Task: estimate the PET-MAD-S 1.6 (machine-learned potential) result for chalcopyrite AgAlSe2 (I-42d) (-3% biaxial strain in the (110) plane).
Answer: V/N 24 Å3/atom
As measured, unstrained AgAlSe2 (I-42d) has a volume of 23.83 Å³/atom (diffraction).

Task: estimate the DFT (PBEsol) result for Ti<sub>3</sub>C<sub>2</sub>F (P-4m2) ([100], [001] shear strain component = +2.25%).
Answer: mean density of states in a window of roughly ±0.2 eV centred on E<sub>F</sub> 0.884 states/eV per atom, E<sub>strain</sub> 1.174 meV atom⁻¹ and σ<sub>shear</sub> 1.480 GPa

Task: estimate the LDA+U result for 9R-MnBaO<sub>3</sub> (R-3m) (remark: not the ground state; doubtful: it includes the strain energy of another functional's geometry).
Answer: energy relative to the P63cm phase -28.51 meV atom⁻¹

Q: What does r2SCAN meta-GGA give for InBC (P-6m2)?
A: The calculated energy band gap is 0.0 eV.